| Formula | Space group | System | measured | Functional | Volume [Å³/atom] |
|---|---|---|---|---|---|
| PmAg$_{3}$Te$_{3}$ | R$\bar{3}$ | - | - | r2SCAN+rVV10 | 27.8 |
| NdMg$_{3}$ | Fm$\bar{3}$m | - | volume = 25.23 Å³/atom (diffraction) | r2SCAN | 25.3 |
| BaMg$_{3}$In$_{9}$ | C2/m | - | - | r2SCAN | 26.2 |
| W$_{18}$Si$_{36}$C | Pm | non-spin-polarized | - | r2SCAN | 13.3 |
| NiGeP | P2$_{1}$/c | - | - | r2SCAN | 14.4 |
| ordered Mg$_{0.5}$Hg$_{0.25}$Zn$_{0.25}$Se | I$\bar{4}$2m | - | - | r2SCAN+rVV10 | 25.7 |
| Zr$_{3}$PtC | Cmcm | - | - | r2SCAN | 17.7 |
| Pd$_{4}$Au$_{3}$Zn | P4/mmm | - | - | r2SCAN | 15.8 |
| Co$_{12}$Ni$_{17}$ | I$\bar{4}$3m | - | - | r2SCAN | 10.8 |
| Ce$_{3}$In$_{4}$Ge | I4/mcm | - | - | r2SCAN+rVV10 | 26.9 |
| Cu$_{2}$IrGa | P4/mmm | - | - | r2SCAN | 12.8 |
| AlB2-type CrB$_{2}$ | P6/mmm | - | volume = 7.82 Å³/atom (diffraction) | r2SCAN | 7.8 |
| α-CaAlF$_{5}$ | C2/c | - | volume = 13.09 Å³/atom (diffraction) | r2SCAN | 13.1 |
| Nb$_{2}$RuB$_{2}$ | P4/mnc | - | - | r2SCAN | 11.8 |
| AgCuSe4 | P21/m | - | - | rev-vdW-DF2 | 22.0 |
| Cu$_{2}$ZnSiTe$_{2}$S$_{2}$ | P1 | - | - | HSE06+D3 | 21.2 |
| CrNi$_{15}$Sb$_{4}$ | P2$_{1}$/m | - | - | r2SCAN | 12.2 |
| CrB-type ScSi | - | - | - | r2SCAN | 18.1 |
| ScV2Al4 | I4/mmm | - | - | r2SCAN | 16.2 |
| Sm$_{2}$Bi$_{2}$Ti$_{3}$O$_{12}$ | I4/mmm | - | - | HSE06 | 12.3 |
| Hg$_{8}$Cd$_{15}$WSe$_{16}$S$_{8}$ | P1 | - | - | r2SCAN+rVV10 | 27.5 |
| TaGa | P4/mmm | - | - | r2SCAN | 16.3 |
| Nb$_{3}$Se$_{4}$ | P6$_{3}$/m | - | volume = 21.48 Å³/atom (diffraction) | r2SCAN | 22.0 |
| YMoC2 | Pnma | - | - | PBEsol | 12.7 |